Calculated properties

the Ac-Al compound AcAl₃ (P6₃/mmc) was studied in r2SCAN meta-GGA, where its net magnetic moment μ equals 0.0 μ_B/atom. the lanthanum vanadium germanide LaVGe₃ (P6₃/mmc) was studied in r²SCAN+rVV10 (remark: only rough, in a semimetal), where its plasma frequency anisotropy ωp,mid/ωp,max along the principal axes equals 1. Within r2SCAN meta-GGA, the holmium platinum boride Ho₂Pt₈B (Amm2) is found to have an average volume per atom of 17 A^3/atom. Within r²SCAN+U+rVV10, with HSE06's ε∞, Li7W5O16 (P1) is found to have a low-frequency dielectric constant of 15. Within r2SCAN meta-GGA, the Hf-Mo-Pd compound Hf₂MoPd (Fm3̄m) is found to have a net magnetic moment μ of 0.0 μ_B/atom. Within r2SCAN meta-GGA, the manganese oxide Mn₅O₈ (C2/m) is found to have a maximum local magnetic moment of 3.96 μ_B, a μ_0M_s of 0.00 T and an energy change from FM to the most stable non-FM ordering of -42 meV per magnetic atom. Measurements on it find an ordered moment of 3.8 μB (for Mn, 9 K, neutron powder diffraction). the copper indium chloride CuInCl₄ (P4̄2c) was studied in r²SCAN+rVV10, where its ρ equals 3.53 g/cm3, its energy above the lowest-energy combination of other phases equals 75 meV per atom and its crystal binding energy relative to isolated atoms equals 3.11 eV atom⁻¹. the copper iridium oxide Cu₃Ir₄O₁₂ (Im3̄) was studied in r2SCAN meta-GGA, where its average volume per atom equals 11 A^3/atom. the Sr-Ga-Sn compound Sr₁₁Ga₄Sn₃ (Fm3̄m) was studied in DFT (PBEsol), where its average volume per atom equals 34 A^3/atom. Within r2SCAN meta-GGA, the cadmium tantalum nitride CdTa₂N₃ (P6₃/mcm) is found to have a shear modulus μ of 150 GPa and a Young's modulus (Y) of 382 GPa. Within r²SCAN+rVV10, Ta2Pt3S8 (Pbam) is found to have an average volume per atom of 20 A^3/atom. Within r²SCAN+rVV10 with independent particles and G0W0's gap, at long wavelengths, Na2MgSnTe4 (C2) is found to have a static birefringence Δn (IPA) of 0.236 and an independent-particle refractive index in the long-wavelength limit of 2.53.